HSE06+D3 gives silver aluminum telluride [I4̄2d] a theoretical band gap of 2.3 eV. When it is measured, the band gap is 2.35 eV.
r²SCAN+rVV10 gives Sr₂CuSi [R3m] a net moment of 0.0 μB/atom.
DFT-HSE06 predicts that Li₂HfWO₆ [R3] has a net moment of 0.0 μB/atom.
r²SCAN+rVV10 gives a (001) slab of tetragonal tungsten disilicide a surface energy of 3.0 J/m2.
DFT-r2SCAN predicts that Ti₃VC₂Sb₂ [P3m1] has a bulk modulus of 153 GPa.
DFT-r2SCAN gives LaAu7Zn5 [Imm2] a density of 13.48 g/cm³, an energy above competing phases of 20 meV/atom, a cohesive energy of 3.11 eV/atom and a states at Fermi level of 0.34 per eV per atom.
r²SCAN+rVV10 gives In₁₆As₁₅N [I4̄3m] a bulk modulus of 63 GPa.
r²SCANh predicts that ordered Mg₁.₈₇₅Cd₀.₁₂₅C [F4̄3m] has a volume of 13 Å³/atom.
DFT-r2SCAN gives ScNi₁₂B₆ [Cmc2₁] a density of 7.30 g/cm³, an energy above competing phases of 18 meV/atom, a cohesive energy of 5.46 eV/atom and a states at Fermi level of 0.45 per eV per atom.
DFT-r2SCAN gives Sc₂Co₅B₄ [Pbam] a shear modulus of 132 GPa and a Young's modulus of 329 GPa.
r²SCAN0 gives Ca₁₆Zr₁₅GeO₄₈ [P1̄] an energy of formation of -3.6 eV/atom.
HSE06+D3 gives Cd2TeSe [P-4m2] a volume of 30 Å³/atom.